Computed values

At the DFT-r2SCAN level, LiCrS2 in C2/m (+1% uniaxial strain along [001]) shows a net spin moment of 0.00 μB per atom.

According to PET-OMat-S (machine-learned potential), ReW2TaS8 in P2/m (remark: doubtful: it includes the strain energy of another functional's geometry) has a formation enthalpy of -0.56 eV atom⁻¹.

According to PBE0@PBE, the rubidium platinum fluoride Rb$_{2}$PtF$_{6}$ in P-3m1, No. 164 has a calculated minimum vertical band gap of 5.511 eV.

In the lab, unstrained MoFeBa2O6 (Fm-3m) shows a volume of 13.13 Å³/atom (diffraction). At the PET-OMat-S (machine-learned potential) level, double perovskite MoFeBa2O6 (+0.75% [111] uniaxial strain) shows a cell volume per atom of 14.0 Å³/atom.

According to r2SCAN+D3(BJ), ordered In$_{0.5}$Ga$_{0.5}$S$_{0.5}$Se$_{0.5}$ in R3m, No. 160 ([11-20] axis strained uniaxially by -3%) has a cell volume per atom of 25.0 Å³/atom.

At the r2SCAN+D3(BJ) level, ordered NbW$_{0.5}$Mo$_{0.5}$S$_{4}$ in Pmm2, No. 25 (under biaxial strain of +1% in the (010) plane) shows a cell volume per atom of 19.0 Å³/atom.

At the GLLB-SC level, ordered Na$_{0.5}$Li$_{0.5}$NbO$_{3}$ in R3, No. 146 shows an electron band mass of 1.55 m_0.

Experimentally, WN (phase not stated) has a Young's modulus of 390 GPa (single crystal). At the DFT-PBE level, δ-WN in P-6m2, No. 187 shows a DOS near E$_{F}$ (about ±0.2 eV) of 0.519 states/eV per atom, a Fermi velocity averaged over the Fermi surface of 6.978 10⁵ m/s, a shear modulus (VRH average) of 165.3 GPa, a Hill-averaged Young's modulus of 432.3 GPa, an elastic modulus C$_{11}$ of 641.9 GPa and an elastic modulus C$_{12}$ of 186.8 GPa.

At the DFT-PBE level, a two-dimensional structure of ordered NbS$_{0.5}$Se$_{1.5}$ (remark: doubtful) shows a work function of 5.67 eV.

According to EAM (force field), intermetallic FePt$_{3}$Ni$_{2}$ in Pmmm, No. 47 has an incompressibility of 213 GPa.

At the TPSS level, ordered NiGe$_{0.25}$Si$_{0.75}$ in P2$_{1}$/m, No. 11 shows a cell volume per atom of 12.2 Å³/atom.

At the DFT-r2SCAN level, CaCl2-type CaBr$_{2}$ in Pnnm, No. 58 shows a calculated minimum vertical band gap of 5.163 eV.

At the DFT-PBE level, ordered Zr$_{0.8}$Ti$_{0.2}$N in C2/m, No. 12 (under biaxial strain of +3% in the (001) plane) (remark: doubtful) shows an energy relative to the unstrained structure of 30.34 meV/atom.

At the DFT (LDA) level, intermetallic Fe$_{2}$CoCu in P2/m, No. 10 (under biaxial strain of +1.2% in the (001) plane) shows a DOS near E$_{F}$ (about ±0.2 eV) of 0.840 states/eV per atom, a Fermi velocity averaged over the Fermi surface of 3.033 10⁵ m/s, a DOS spin polarization near E$_{F}$ of -56.24 %, a max. atomic spin moment m$_{s}$ of 2.554 μ_B, an energy relative to the unstrained structure of 4.175 meV/atom and an average in-plane stress (σ$_{xx}$ + σ$_{yy}$)/2 (tensile > 0) of 4.863 GPa.

At the DFT (LDA) level, ordered Hf$_{0.5}$Zr$_{0.5}$O$_{2}$ in Pmmn, No. 59 (+1.6% biaxial strain in (001), no Poisson relaxation) shows a nearest-neighbor distance averaged over all atoms of 2.076 angstrom, a shortest Hf–neighbor distance in the first coordination shell of 2.070 angstrom and a maximum first-shell Hf–neighbour separation r$_{max}$ of 2.349 angstrom.

At the HSEsol level, FeRbCl3 in P6_3/mmc, hexagonal (+1% (0001) biaxial strain) shows a calculated energy band gap of 2.85 eV.